DFT results

## BaSr2Ge3O9 (space group P4/mmm), +1.5% biaxial strain in the (110) plane
rigid-ion Morse (force field) results
volume per atom: 11.7 Å3/atom

## Mg2AsI (space group R3m)
PBE+D3(BJ) results
remark: doubtful
hole eff. mass (directional harmonic avg.): 0.345 m_e

## Ba2ZrTiO6 (space group P4/mmm), +3% uniaxial strain along [110]
RPBE results
strain energy: 8.028 meV/atom
uniaxial stress (tension positive): 5.680 GPa

## Pb3Zr2O7 (space group I4/mmm)
PBE results
hole eff. mass (directional harmonic avg.): 0.572 m_e

## CdHgSeTe (space group I-4m2)
MACE-MPA-0 (machine-learned potential) results
lowest Γ-point phonon frequency excluding acoustic modes (imaginary reported as negative): 11.39 1/cm

## VZn2Ge (space group P4/mmm)
PBEsol results
heat of formation: -0.03 eV per atom

## wurtzite AlAs (space group P63mc)
r²SCAN results
theoretical band gap Eg: 2.13 eV
observed: AlAs (cubic, F-43m): band gap = 2.16 eV (indirect)

## La4Y2O9 (space group R3), -1% biaxial strain in the (0001) plane
MACE-MPA-0 (machine-learned potential) results
strain energy: 2.278 meV/atom
direction-averaged in-plane stress σip (positive for tension): -2.356 GPa

## Pt8In2Se (space group P4/mmm)
PBE results
density of states within about 0.4 eV of the Fermi energy: 0.426 states/eV per atom

## K3Cl2Br (space group P-3m1), -1% biaxial strain in the (0001) plane
PBE results
theoretical Eg^dir: 4.668 eV

## Hg3SeTe2 (space group Imm2)
PBEsol results
lowest Γ-point phonon frequency excluding acoustic modes (imaginary reported as negative): 19.98 1/cm

## ZrWSSe3 (space group P3m1)
LDA results
remark: doubtful
density of states within about 0.2 eV of the Fermi energy: 0.214 states/eV per atom

## TiHfO4 (space group F-43m), +0.5% biaxial strain in the (001) plane
PBEsol results
strain energy: 0.242 meV/atom
direction-averaged in-plane stress σip (positive for tension): 0.291 GPa

## NaCl-type MgTe, -2% uniaxial strain along [111]
GW (G0W0@PBEsol) results
theoretical band gap Eg: 1.03 eV
observed: unstrained MgTe (F-43m): band gap = 3.6 eV

## MoSSe (space group P-3m1), P-3m1 order with 25% unlike pairs
PET-OMAD-S+D3(BJ) (machine-learned potential) results
E_rel (reference: P-6m2 ordering, 30% unlike pairs): -2.508 meV/atom

## CsPbIF2 (space group P4/mmm)
AM05 results
remark: without LO-TO splitting
maximum zone-center phonon frequency (no LO-TO splitting): 110 1/cm

## W3MoTe8 (space group Pm), at 0.5 GPa
PBE+D3(BJ) results
density of states within about 0.4 eV of the Fermi energy: 0.311 states/eV per atom

## chalcopyrite AgAlSe2
PBE results
theoretical band gap Eg: 1.10 eV
observed: band gap = 2.55 eV

## NaAlSSe (space group R3m)
HSE06 results
theoretical Eg^dir: 2.061 eV

## SnPbSeTe (space group P4/mmm)
rev-vdW-DF2 results
volume per atom: 32.2 Å3/atom

## NaFeMnO4 (space group Imma), -0.75% uniaxial strain along [001]
PET-OMat-S (machine-learned potential) results
volume per atom: 11.6 Å3/atom

## In2PSb (space group R3m), at 4 GPa
r²SCAN results
remark: doubtful
density of states within about 0.2 eV of the Fermi energy: 0.015 states/eV per atom

## cubic perovskite BaTiO3, +3% uniaxial strain along [111]
LDA results
volume per atom: 12.5 Å3/atom
observed: unstrained BaTiO3 (Pm-3m): volume = 13.14 Å³/atom (298 K, diffraction)

## ZrSi2O6 (space group C222)
r²SCAN results
volume per atom: 17.0 Å3/atom